DFT results

Within MACE-MPA-0 (machine-learned potential), Hf2Ti2NbN5 [Cm] (+1% uniaxial strain along [001]) is found to have a cell volume per atom of 11 Å³/atom. ordered Au2Sb0.5As0.5 [P4mm] was studied in DFT-PBE, where its cell volume per atom equals 21 Å³/atom. TiVO4 [I-4m2] was studied in PW91, where its density of electronic states g(E) within roughly 0.2 eV on either side of the Fermi level equals 0.529 states/eV per atom, its spin polarisation near the Fermi level equals 97.95 % and its largest local magnetic moment (spin contribution) equals 0.992 Bohr magnetons. Within PET-OMat-S (machine-learned potential), InGaAl2N4 [I-42m] is found to have a cell volume per atom of 12 Å³/atom. A sheet of Bi2Br3I3 (+2.4% uniaxial strain in its plane, at right angles to a shortest lattice vector) was studied in HSE06@PBE, where its calculated VBM–CBM gap equals 3.4 eV. HfTa2W4N7 [C2/m] was studied in DFT-PBE, where its cell volume per atom equals 11 Å³/atom. MoSSe [P-6m2] (+3% biaxial strain parallel to (0001), zero out-of-plane strain) was studied in PBE+D3(BJ), where its calculated VBM–CBM gap equals 0.2 eV. In experiments on MoSSe (P3m1), the optical gap is 1.78 eV (film, 1 layer, 0 K, photoluminescence of the neutral exciton). B20 cobalt monosilicide [P213] (+0.8% (111) biaxial strain) was studied in PET-OMat-S+D3(BJ) (machine-learned potential), where its cell volume per atom equals 11 Å³/atom.